{"formula": "orthorhombic Pt5Al3", "sg": "#55", "case": "Ni atom occupying a Pt lattice site (next to 5 Al and 7 Pt), site fraction 1/20", "xc": "optB88-vdW", "DOS near E_F (about ±0.4 eV) [states/eV per atom]": 0.301}
{"formula": "ZrCo2P2", "case": "(100) film, slab thickness of about 7 Å, indexed in the ordered cell, Co atoms nearest the surface replaced with Mn", "xc": "r²SCAN", "DOS near E_F (about ±0.2 eV) [states/eV per atom]": 0.726, "spin polarization P close to the Fermi level [%]": -8.31, "largest local magnetic moment (spin contribution) [μB]": 3.393}
{"formula": "SiTe2", "case": "Sn atom occupying a Si lattice site in a sheet, site fraction 1/8", "xc": "HSE06", "remark": "doubtful: it includes the strain energy of another functional's geometry", "substitutional energy [eV]": -0.1}
{"formula": "stannite Cu2ZnSiTe4", "sg": "#121", "case": "Ta atom occupying a Cu lattice site, site fraction 1/10", "xc": "r²SCAN", "cell length a [angstrom]": 6.014, "unit-cell edge length c [angstrom]": 12.02, "avg. dopant–NN distance (4 neighbors) [angstrom]": 2.663, "relative change in volume per atom [%]": 2.295}
{"formula": "cubic RuAl12", "sg": "#204", "xc": "r²SCAN", "DOS near E_F (about ±0.4 eV) [states/eV per atom]": 0.257}
{"formula": "triclinic Ca10N4Se3S", "sg": "#1", "xc": "vdW-DF3-opt2", "electron effective mass [m₀]": 0.30}
{"formula": "Ba2InPbP", "sg": "P21/m", "xc": "PBEsol", "formation energy per atom [eV per atom]": -0.7}
{"formula": "NiAg2Al5", "sg": "R3m", "case": "(11-20) surface, 4.3 Å film", "xc": "PBEsol", "spin polarization P close to the Fermi level [%]": -11.30, "largest local magnetic moment (spin contribution) [μB]": 0.377}
{"formula": "tetragonal La2Sb", "sg": "#129", "xc": "mBEEF", "remark": "doubtful: it includes the strain energy of another functional's geometry", "formation energy per atom [eV per atom]": -0.9, "measured": "La2Sb (I4/mmm): formation enthalpy -293.8 kJ/mol, or -1.015 eV/atom (300 K, direct-reaction isoperibol calorimetry)"}
{"formula": "orthorhombic Co4PdNi", "sg": "#38", "case": "(110) facet, 4.3 Å thick film", "xc": "AM05", "work function Φ [eV]": 4.5}
{"formula": "orthorhombic Co2Ge", "sg": "#62", "xc": "SOGGA", "magnetization M [μB per atom]": 0.4}
{"formula": "Mg2FeCo3", "sg": "R-3m", "case": "Zn substituting for Co, 1 in 12", "xc": "PBEsol", "cell length a [angstrom]": 4.828, "unit-cell edge length c [angstrom]": 11.59, "avg. dopant–NN distance (6 neighbors) [angstrom]": 2.451, "relative change in volume per atom [%]": 1.414}
{"formula": "tetragonal La2PdCu3Zn4", "sg": "#115", "case": "Co atom occupying a Cu lattice site (5-fold site), site fraction 1/12", "xc": "PBEsol", "DOS near E_F (about ±0.4 eV) [states/eV per atom]": 0.653}
{"formula": "Ti2WB2", "case": "(100) film, slab thickness of about 9 Å, indexed in the ordered cell, Ti atoms nearest the surface replaced with Zr", "xc": "HSE06", "DOS near E_F (about ±0.2 eV) [states/eV per atom]": 0.426}
{"formula": "monoclinic ordered Mg0.5Cd0.5Te", "sg": "#12", "case": "neutral Cd-on-Te antisite (next to 2 Cd and 4 Mg), 48 atoms per supercell", "xc": "OFR2", "DOS near E_F (about ±0.4 eV) [states/eV per atom]": 0.109}
{"formula": "tetragonal MgLa2Rh4Si3", "sg": "#115", "case": "neutral Rh-on-Si antisite (5-fold site), 30 atoms per supercell, pure elements as reference", "xc": "r²SCAN", "E_f [eV]": 2.1}
{"formula": "tetragonal Ti6MoCu", "sg": "#139", "case": "neutral vacancy on the Cu sublattice, 32 atoms per supercell", "xc": "PBEsol", "DOS near E_F (about ±0.4 eV) [states/eV per atom]": 1.262}
{"formula": "monoclinic Hf2TaNbCr2N6", "sg": "#5", "xc": "PBEsol", "mean bond length at the Nb site for 6-fold coordination [angstrom]": 2.203, "mean bond length at the Ta site for 6-fold coordination [angstrom]": 2.169}
{"formula": "CuAl2-type Fe2B", "xc": "r²SCAN", "DOS near E_F (about ±0.4 eV) [states/eV per atom]": 0.462, "spin polarization P close to the Fermi level [%]": -44.38, "largest local magnetic moment (spin contribution) [μB]": 2.496, "measured": "ordered moment 1.9 μB (tetragonal CuAl2-type, for Fe)"}
{"formula": "wurtz-stannite Ag2CdSiS4", "case": "Bi atom occupying a S lattice site (site 1 of 3), site fraction 1/16", "xc": "r²SCAN", "net μ_spin per cell [μB]": 1, "largest local magnetic moment (spin contribution) [μB]": 0.260}
{"formula": "Li2PtAl", "sg": "F-43m", "case": "(110) surface, 6.4 Å film", "xc": "HSE12s", "calculated band gap E_g [eV]": 0.0}
{"formula": "hexagonal Laves phase GdOs2", "case": "(10-10) facet, 13.7 Å thick film", "xc": "r²SCAN", "magnetization M [μB per atom]": 2.3}
{"formula": "tetragonal TiTa2NbC4", "sg": "#99", "case": "Zr atom occupying a Ta lattice site (site 1 of 2), site fraction 1/8", "xc": "PBEsol", "substitutional energy [eV]": -0.4}
{"formula": "tetragonal Mg2HgZnS4", "sg": "#121", "case": "(100) facet, 11.3 Å thick film", "xc": "HISS+SOC", "remark": "doubtful: it includes the strain energy of another functional's geometry", "surface energy per unit area [J/m²]": 1.1}
{"formula": "trigonal Au7Ag2", "sg": "#162", "xc": "r²SCAN", "DOS near E_F (about ±0.4 eV) [states/eV per atom]": 0.264}
{"formula": "Mg2LaPt2", "sg": "I4/mmm", "case": "Co substituting for Pt, 1 in 10", "xc": "r²SCAN", "substitutional energy [eV]": 3.0}
{"formula": "Al3As2Sb", "sg": "P63mc", "case": "(10-10) surface, 3.6 Å film", "xc": "HSE06", "avg. NN distance r_NN [angstrom]": 2.430, "geometric slab thickness excluding atomic radii [angstrom]": 2.413, "shortest interatomic distance [angstrom]": 2.391}
{"formula": "monoclinic ordered GaTe0.375Se0.625", "sg": "#6", "case": "neutral Se-on-Te antisite (site 2 of 3), 32 atoms per supercell, pure elements as reference", "xc": "MACE-MPA-0+D3(BJ) (machine-learned potential)", "E_f [eV]": -0.7}
{"formula": "trigonal HfSTe", "sg": "#164", "case": "I atom occupying a Te lattice site, site fraction 1/8", "xc": "rVV10", "substitutional energy [eV]": -0.5}
{"formula": "tetragonal Rh2NiGa3", "sg": "#123", "xc": "r²SCAN", "DOS near E_F (about ±0.4 eV) [states/eV per atom]": 0.430}
{"formula": "WPt5", "sg": "R32", "case": "(10-10) surface, 8.3 Å film", "xc": "SG4", "DOS near E_F (about ±0.2 eV) [states/eV per atom]": 0.863}
{"formula": "monoclinic HfZrS2Se2", "sg": "#11", "xc": "r2SCAN+D3(BJ)", "formation energy per atom [eV per atom]": -1.7}